r2SCAN+D3(BJ) gives NbCuO$_{3}$ in C2/m ((001) in-plane biaxial strain of +2.4%) a computed lowest direct band-gap energy E$_{dir}$ of 1.176 eV. Experimentally, unstrained NbCuO3 (C2/m) has a smallest direct gap of 2.09 eV (powder, diffuse reflectance).
HSE predicts that lithium hexafluorogermanate in P$\bar{3}$1m has a computed lowest direct band-gap energy E$_{dir}$ of 8.935 eV.
HSE gives Rb3CdH5 in I4/mcm (on the lattice of Cs3CdH5) a computed lowest direct band-gap energy E$_{dir}$ of 4.255 eV.
HSE gives ZrKCs$_{2}$OH$_{5}$ in I4mm (under uniaxial strain of +1% in the [100] direction) a computed lowest direct band-gap energy E$_{dir}$ of 3.755 eV.